Computed values

compound & space group & case & functional & remark & net magnetic moment [μB/atom] & observed \\
\hline
1T-VSe₂ & - & at 0.5 GPa & MS-PBEl & - & 0.36 & - \\
ReRu₄Co₃ & Cmm2 & at 1.5 GPa & DFT (r2SCAN) & - & 0.46 & - \\
CuFeBr2I2 & C2 & - & r²SCAN+rVV10 & - & 0.00 & - \\
VCu₃ & P6₃/mmc & - & BLYP & - & 0.00 & - \\
Mn₂CoGe & P4/mmm & - & hybrid DFT (HSE06) & doubtful: it relaxed to a cell whose proportions differ from the given one's by over 8% & 2.57 & Mn2CoGe (F-43m): saturation moment per atom = 0.7475 μB (polycrystal, 5 K, SQUID) \\
CrCu3 & Pmmn & -1% biaxial strain in the (001) plane & DFT (r2SCAN) & - & 0.00 & - \\
Fe₃MnCo₂Ni₆ & Pm & - & SCAN & - & 1.62 & - \\
RuIrCo & P3m1 & - & DFT (r2SCAN) & - & 0.67 & - \\
HfCo₂Sn & P4₂/mmc & - & DFT-PBEsol & doubtful & 0.30 & HfCo2Sn (Fm-3m): saturation moment per atom = 0.3925 μB \\
Rb3NiO2 & P42/mnm & +2.25% uniaxial strain along [110] & DFT (r2SCAN) & - & 0.17 & - \\
FePtNi₄ & C2/m & - & DFT-PBEsol & - & 0.94 & - \\
CrPt4Au3 & I4/mmm & - & TM & - & 0.40 & - \\
NdCu₂BiO₂Se₂ & P4mm & - & MGGAC & - & 0.38 & - \\
rhombohedral BiFeO3 & R3c & +1.8% shear strain between [0001] and [11-20] & vdW-DF-cx & - & 0.00 & BiFeO3 (perovskite): saturation moment per atom = 0.01 μB (in a saturating field, 5 K, weak ferromagnetism of canted antiferromagnet, epitaxial film, SQUID magnetometry) \\
Mn₂FePd₆ & Fmmm & +1.5% shear strain between [100] and [010] & WC & not the ground state & 1.37 & - \\
Ti₅MoFe₆ & Immm & - & DFT-PBEsol & - & 0.12 & - \\